Crystal, Space group, System, Theory, Remark, Result, experiment
trigonal As2LaNi2, P-3m1, -, HSE06, -, density of states N(E) averaged over approximately EF ± 0.2 eV 0.434 states/eV per atom, -
rhombohedral ordered PbS0.2Te0.8, R-3m, -, r2SCAN, -, mean atomic volume 33.1 Å³/atom, -
rhombohedral Pb4SSe2Te, R3m, (11-20) plane strained biaxially by +1.5%, HSE06, -, theoretical smallest direct gap 1.057 eV; E(ε) − E(0) 2.903 meV/atom; mean in-plane normal stress in the tension-positive convention 0.947 GPa, -
cubic C4TaV3, Pm-3m, -, HISS, -, theoretical Eg 0.00 eV, -
cubic HLi3Se, Pm-3m, -, HSE06, -, lattice constant a 3.918 angstrom; density 2.783 g/cm3; average nearest-neighbor distance 2.121 angstrom, "a = 3.974 Å (cubic antiperovskite, 300 K, powder XRD)"
Ba10CaLa, I4/mmm, +2% biaxial strain in the (100) plane, PBEsol, -, density of states N(E) averaged over approximately EF ± 0.4 eV 1.551 states/eV per atom; E(ε) − E(0) 3.308 meV/atom; mean in-plane normal stress in the tension-positive convention 0.467 GPa, -
rhombohedral AlB2GaO7Sr, R3, "(0001) biaxial strain, ε∥ = +3%, ε⊥ = 0", r2SCAN+D3(BJ), -, theoretical Eg 4.72 eV, -
α-Si3N4, P31c, -, HSEsol, -, theoretical Eg 6.03 eV, "optical gap = 5.6 eV (powder, diffuse reflectance edge)"
KCuO, I4/mmm, -3% biaxial strain in the (001) plane, HSE06, -, theoretical smallest direct gap 2.958 eV; E(ε) − E(0) 9.405 meV/atom; mean in-plane normal stress in the tension-positive convention -2.661 GPa, -
RhAl3S6, R-3, -0.8% uniaxial strain along [0001], PET-OMat-S (machine-learned potential), -, E(ε) − E(0) 0.377 meV/atom; σ_uniaxial (tensile > 0) -0.879 GPa, -
monoclinic AlInO6Sc2, P21/c, -, PBEsol, doubtful: the cell and its end members may not have kept one structure, mixing energy relative to ScAlO3 and ScInO3 in the Pnma structure 19.71 meV/atom, -
monoclinic ordered Cs0.75Rb0.25Br2, Cm, -, HSE06, -, mean atomic volume 47.0 Å³/atom, -
cubic GaPd7, Fm-3m, same cell size and shape as Pd7Sn, PBEsol, -, intrinsic resistivity at 300 K 22.7 μΩ·cm, -
trigonal CsF6NaPb, P312, -, PBEsol+D3, -, mean atomic volume 20.9 Å³/atom, -
tetragonal CGe13, I-4m2, (001) plane strained biaxially by -2%, HSE06, -, mean atomic volume 20.6 Å³/atom, -
hexagonal Ag2Rb2SeTe, P-6m2, (10-10) plane strained biaxially by -3%, LDA, without LO-TO splitting, highest Γ-point phonon frequency 189 cm-1, -
TaNb2Mo5, I4/mmm, -, r2SCAN+SOC, -, E_f -0.13 eV/atom, -
hexagonal CdOSrTe, P63mc, same cell size and shape as SrZnOTe, r2SCAN+D3(BJ)-ATM, -, theoretical Eg 1.96 eV, -
hexagonal PRhSr, P-6m2, -, HSE06, -, bulk modulus B 92 GPa, -
monoclinic NaO3, P21, uniaxially strained by -1% along [001], PBEsol, -, min. optical phonon freq. at Γ (imag. as negative) 64.02 cm-1, -
tetragonal As4Cd2SiSn, I-4, -, PBEsol, -, E_f -0.09 eV/atom, -
orthorhombic As2Ga3P, Pmm2, -, PBEsol, -, mean atomic volume 21.8 Å³/atom, -
PbAu2ZnGa, P3m1, -, PBEsol+D3(BJ), doubtful: it includes the strain energy of another functional's geometry, E_f -0.02 eV/atom, -
rhombohedral CGaMo2, R3m, -, PET-OMAD-S (machine-learned potential), -, E_f -0.19 eV/atom, -